First-principles data

orthorhombic Zn₃TeS₂ (space group I2₁2₁2₁, #24) by HSE06 hybrid DFT => lowest optical phonon at the zone centre (negative if imaginary) 52.19 cm⁻¹
CuIn3P2Se2 (space group P-4m2) by DFT (PBEsol) (remark: doubtful: differences from other cells or methods may come from unequal k-meshes, smearings or other settings) => mean lattice thermal conductivity at 300 K 12.35 W/(m K), lattice thermal conductivity across the c axis at 300 K 13.83 W/(m K), lattice thermal conductivity along the c axis at 300 K 9.387 W/(m K), mean lattice thermal conductivity at 300 K with a single isotope of each element 12.43 W/(m K)
monoclinic GaTe by r2SCAN+D3(BJ) => volume 30.5 Å³/atom; vs lab value: volume 29.94 Å³/atom (diffraction)
tetragonal ZrIr₂Ga (space group I4/mmm, #139) by SCAN => density of states within about 0.4 eV of the Fermi level 0.242 states/eV per atom
trigonal HfSn₃S₆Te₂ (space group P3m1, #156) by optPBE-vdW => volume 26.2 Å³/atom
orthorhombic NbVN₂ (space group Imm2, #44), +2.4% [001] uniaxial strain by DFT (PBEsol) (remark: doubtful) => electron-phonon coupling constant λ 0.095, electrons' mean free path at 300 K 19.12 nm
NaRb2TlF6 (space group R-3), -2.25% biaxial strain in the (0001) plane by DFT (PBEsol) => energy relative to the unstrained cell 3.439 meV/atom, mean in-plane stress, positive in tension -1.428 GPa
rhombohedral Zn₇SeTe₆ (space group R3m, #160) by Stillinger-Weber (force field) => volume 27.5 Å³/atom
monoclinic Bi₂Te₃ (space group P2₁/m, #11) by r2SCAN meta-GGA => mean distance from the Te site to its first shell of neighbours 3.173 Å
Ni3CuN (space group Pm-3m) by DFT (PBEsol) => density of states within about 0.2 eV of the Fermi level 0.984 states/eV per atom
rhombohedral B₅P₃BiSb (space group R3m, #160) by AM05 (remark: doubtful: it includes the strain energy of another functional's geometry) => formation energy 0.19 eV/atom
monoclinic Cu₂HgSnSTe₃ (space group Cm, #8), at 4.5 GPa by HSE06 hybrid DFT (remark: doubtful) => calculated smallest direct gap 0.631 eV
cubic MgTiCuPt (space group F-43m, #216) by HISS => density of states within about 0.2 eV of the Fermi level 0.549 states/eV per atom, mean Fermi velocity 4.610 10⁵ m/s
orthorhombic TiW₃B₄ (space group Pmm2, #25) by HSE06 hybrid DFT (remark: doubtful: it includes the strain energy of another functional's geometry) => formation energy -0.63 eV/atom
tetragonal TiCo₂Al₂ (space group I4/mmm, #139), at 2 GPa by r2SCAN-L => density of states within about 0.2 eV of the Fermi level 0.767 states/eV per atom, spin polarisation near the Fermi level -21.02 %, largest spin moment on one atom 1.381 μB
orthorhombic HfMoTi₂N₄ (space group Pmm2, #25) by optB86b-vdW => volume 10.1 Å³/atom
Li2SrI4 (space group C2/m) by PET-OMat-S (machine-learned potential) => formation energy -1.54 eV/atom
cubic LiTiPdIn (space group F-43m, #216) by PET-OMAD-S (machine-learned potential) => formation energy -0.48 eV/atom
cubic RhRu (space group Pm-3m, #221) by MACE-MPA-0 (machine-learned potential) => formation energy 0.51 eV/atom
monoclinic Pb₂Ti₃O₈ (space group C2/m, #12), ε_biax = +1% in the (010) plane by DFT (PBEsol) (remark: without LO-TO splitting) => highest zone-center phonon frequency 658 cm-1
CsSrInI6 (space group P312) by vdW-DF3-opt2 (remark: doubtful: it relaxed to a cell whose proportions differ from the given one's by over 8%) => calculated smallest direct gap 1.675 eV
orthorhombic Hf₂ZrGa₃ (space group Cmmm, #65), ε_biax = +2.25% in the (001) plane by DFT (PBEsol) => density of states within about 0.2 eV of the Fermi level 0.717 states/eV per atom, energy relative to the unstrained cell 10.24 meV/atom, mean in-plane stress, positive in tension 3.945 GPa
cubic K₂TiTeO₆ (space group Fm-3m, #225) by r2SCAN meta-GGA => volume 11.9 Å³/atom
Cs2AgCl7 (space group I4/mmm) by AM05 (remark: doubtful) => hole mass (harmonic mean over directions) 1.079 m_e